orthorhombic Co4 Ni1 Si10 (Immm), shear strain of +5.4% between the [100] and [001] directions by GFN1-xTB (tight binding) → energy relative to the unstrained cell 3.096 meV/atom, shear stress 1.359 GPa
monoclinic Ge6 S2 Se3 Te1 (Cm) by PET-OMAD-S (machine-learned potential) → shear modulus (Hill average) 14.48 GPa, Young's modulus (Hill average) 37.51 GPa, Poisson's ratio (Hill average) 0.296, longitudinal speed of sound in a polycrystal 3.116 km/s, transverse speed of sound in a polycrystal 1.679 km/s, elastic Debye temperature 195.4 K
In3GaSe4 (Cm) by PET-OMat-S+D3(BJ) (machine-learned potential) → volume 28 Å³ per atom
monoclinic Ag1 Au3 S2 (C2/m) by PBE+D3(BJ) (remark: doubtful: the gap is so narrow that the bands may be inverted) → mean electron mass 0.31 electron masses
monoclinic Al1 In2 N3 (C2/m), in the unit cell of Y2AlN3 by GGA-PBE → density of states within about 0.4 eV of the Fermi level 0.049 states/eV per atom
monoclinic HfO2 by DFT-LDA (remark: doubtful: it includes the strain energy of another functional's geometry) → energy of formation -4.0 eV per atom [experiment: formation enthalpy = -1145 kJ/mol, or -3.955 eV/atom (298 K, Barin thermochemical tables)]
tetragonal O8 Sb1 Si2 Ta1 (I-4m2) by HSE06@PBE → calculated band gap 2.3 eV
Hf2AgIn (P4mm) by PET-OMat-S (machine-learned potential) → lowest optical phonon at the zone centre (negative if imaginary) 75.47 cm⁻¹
orthorhombic Ge1 O8 Si1 W2 (Pmmm) by GGA-PBE → lattice constant a 2.783 Å, lattice constant b 6.642 Å, lattice constant c 6.732 Å, density 7.960 g/cm³, mean distance to the nearest neighbour 1.897 Å, shortest distance from O to its first shell of neighbours 1.829 Å
monoclinic Ge1 O4 Si1 (C2), +1.5% [100] uniaxial strain, lateral dimensions fixed by PET-MAD-S 1.6 (machine-learned potential) → energy relative to the unstrained cell 0.786 meV/atom, uniaxial stress, positive in tension 1.104 GPa
rhombohedral Bi1 Sb1 Se3 (R3m) by HSE → calculated band gap 0.5 eV
cubic Ba1 O6 Sr1 Zr2 (Fm-3m), 16 GPa by TPSS → hole mass (harmonic mean over directions) 1.169 m_e
orthorhombic C3 Pb1 Si2 (Imm2), +2.4% uniaxial strain parallel to [010] by GGA-PBEsol → hole mass (harmonic mean over directions) 0.796 m_e, energy relative to the unstrained cell 7.525 meV/atom, uniaxial stress, positive in tension 7.723 GPa
rhombohedral B1 In1 P1 Sb1 (R3m) by PBE+D3(BJ) → mean electron mass 0.33 electron masses
rhombohedral Al4 In1 P5 (R3m), -1% uniaxial strain parallel to [0001] by GGA-PBE → lowest optical phonon at the zone centre (negative if imaginary) 53.18 cm⁻¹, mean electronic relative permittivity 8.581, long-wavelength refractive index (mean over directions) 2.929
NiZn (R-3m), started as CuPt type by GGA-PBE → density 8.430 g/cm³, mean distance to the nearest neighbour 2.531 Å, lattice constant a 2.644 Å, lattice constant c 12.11 Å, shortest distance from Ni to another atom 2.531 Å
orthorhombic Al5 As6 B1 (Pmm2) by GGA-PBE → calculated band gap 0.9 eV
cubic Mo1 Re2 Ti1 (Fm-3m) by PET-OMat-S (machine-learned potential) (remark: without LO-TO splitting) → top optical phonon 276 cm⁻¹
tetragonal Ir1 O4 Sr2 (I4/mmm), in the unit cell of Sr2HfO4 by GGA-PBE → density of states within about 0.2 eV of the Fermi level 0.584 states/eV per atom, spin polarisation near the Fermi level -25.35 %, largest spin moment on one atom 0.535 μB [experiment: unstrained Ir1 O4 Sr2 (single-layer Ruddlesden-Popper, tetragonal, I41/acd): ordered moment = 0.29 μB (for Ir, neutron powder diffraction)]
rhombohedral Al3 In1 O6 (R3) by BLYP → hole mass (harmonic mean over directions) 2.371 m_e
trigonal Cd6 S5 Te1 (P3m1), biaxially strained by -2.25% in the (0001) plane by Stillinger-Weber (force field) → energy relative to the unstrained cell 11.27 meV/atom, mean in-plane stress, positive in tension -3.221 GPa
VTiCN (P4/mmm) by GFN1-xTB (tight binding) → shear modulus (Hill average) 111.4 GPa, Young's modulus (Hill average) 289.0 GPa, elastic constant C11 367.9 GPa, elastic constant C12 209.8 GPa, elastic constant C13 136.9 GPa, elastic constant C33 431.4 GPa
tetragonal C1 Ge1 Si2 (I-42d), biaxially strained by -1% in the (001) plane by r²SCAN (remark: without LO-TO splitting) → top optical phonon 709 cm⁻¹
8H-SiC (P63mc), +0.5% uniaxial strain along [1-100] by GFN1-xTB (tight binding) → energy relative to the unstrained cell 0.309 meV/atom, uniaxial stress, positive in tension 1.757 GPa